First-principles data

cubic PbCsCl3 was studied in HSE06+D3, where its calculated band gap equals 2.65 eV.

CdEuGeS4 (Ama2) (structure from r2SCAN relaxation) was studied in LC-ωPBE, where its calculated band gap equals 7.18 eV. In experiments on CdEuGeS4 (Ama2), the band gap is 2.5 eV (orthorhombic).

Th3P4-type La3Se4 was studied in PBE, where its net magnetic moment equals 0.00 μB/atom.

ScCl3 (R-3) was studied in HSE06+D3, where its lattice constant a equals 6.314 Å and its lattice constant c equals 17.434 Å. As measured, it has a = 6.39, c = 17.82 Å (DO5).

orthorhombic Sb2Se3 (Pnma) was studied in PBE, where its volume equals 30.0 Å³/atom. When Sb2Se3 (Pnma) is measured, the volume is 26.92 Å³/atom (diffraction).

Within r2SCAN-L, Ga4BaSe7 (Pc) is found to have a formation energy of -0.98 eV/atom.

PbLi2GeS4 (I-42m) was studied in PBEsol, where its formation energy equals -0.84 eV/atom.

NaCl-type GdAs was studied in vdW-DF3-opt2, where its volume equals 25.0 Å³/atom. Measurements on GdAs (Fm-3m) find a volume of 25.08 Å³/atom (diffraction).

chalcopyrite SnZnAs2 was studied in optB86b-vdW, where its bulk modulus equals 57 GPa.

Within PBEsol with its own U and V, spinel Co2ZnO4 (structure optimized with r2SCAN+U) is found to have a calculated band gap of 3.40 eV. In experiments on Co2ZnO4 (Fd-3m), the band gap is 1.3 eV (film, x-ray photoemission and absorption with optical spectroscopy).

Within HISS, ZnCaOS (P6_3mc) (structure from r2SCAN relaxation) is found to have a calculated least direct gap of 4.65 eV. Experiment gives it an optical gap of 4.5 eV (the peak of the host exciton's band, not its onset, at 10 K, by luminescence excitation spectroscopy, on a powder).

cyanospinel K2HgC4N4 was studied in SCAN, where its calculated band gap equals 6.34 eV.

Ba2B10O17 (P-1) was studied in optB86b-vdW, where its formation energy equals -2.71 eV/atom.

Within BEEF-vdW, Heusler MnCo2Si (Fm-3m) is found to have a spin moment of Co of 1.07 μB and a spin moment of Mn of 2.96 μB. Experiment gives MnCo2Si (Fm-3m) an ordered moment of 0.75 μB (Heusler, for Co) and an ordered moment of 3.57 μB (Heusler, for Mn).

Within BEEF-vdW, SrN2O6 (Pa-3) is found to have an isotropic shear modulus of 9.68 GPa, an isotropic Young's modulus of 26.0 GPa, an isotropic Poisson's ratio of 0.343, an elastic constant C11 of 35.8 GPa, an elastic constant C12 of 23.6 GPa and an elastic constant C13 of 23.6 GPa. In the lab, SrN2O6 (Pa-3) shows a shear modulus of 11.5 GPa (293 K, Hill average of single-crystal elastic constants), a Young's modulus of 30.9 GPa (293 K, Hill average of single-crystal elastic constants), a Poisson's ratio of 0.347 (293 K, Hill average of single-crystal elastic constants), a C11 of 42.55 GPa (cubic, single crystal, 293 K) and a C12 of 29.21 GPa (293 K, ultrasonic).

NiLiPO4 (Pnma) was studied in revPBE, where its spin moment of Ni equals 1.58 μB. In the lab, it shows an ordered moment of 2.2 μB (for Ni, give or take 0.2, at 5 K, by neutron diffraction, on a single crystal).